Calculated properties

* Au6 In3 Nb2 Ta1 [Cmmm]: HISS volume 18.3 Å³/atom
* Ag2 Ge1 S3 [Cc]: PET-OMAD-S (machine-learned potential) volume 21.5 Å³/atom; vs measured: Ag2 Ge1 S3 (Cmc21): volume 22.06 Å³/atom (diffraction)
* WSn [I4/mmm]: r2SCAN volume 20.6 Å³/atom
* Al1 C1 N1 Si1 [P3m1], at 2 GPa: PET-MAD-S 1.6 (machine-learned potential) volume 10.3 Å³/atom
* Hf3 O8 Pb1 [P4̄3m]: PET-OMAD-S (machine-learned potential) volume 11.2 Å³/atom
* Ca1 Mn4 P4 Sr1 [Cmmm]: r2SCAN (remark: doubtful: it relaxed to a cell whose proportions differ from the given one's by over 8%) volume 16.7 Å³/atom
* B2NP [I-42d], at 3 GPa: AM05 volume 8.5 Å³/atom
* Nb2 Ni1 Pt1 [Cmmm]: PBEsol volume 14.9 Å³/atom
* Mg4 S1 Te3 [R3m]: MACE-MPA-0 (machine-learned potential) volume 31.4 Å³/atom
* As2 Cs1 K2 Mg1 Rb1 [R3m]: HSE06 volume 43.2 Å³/atom
* rock-salt SnP [Fm-3m]: PBEsol volume 21.0 Å³/atom
* Cd5ZnS4Se2 [P3m1]: r2SCAN volume 25.5 Å³/atom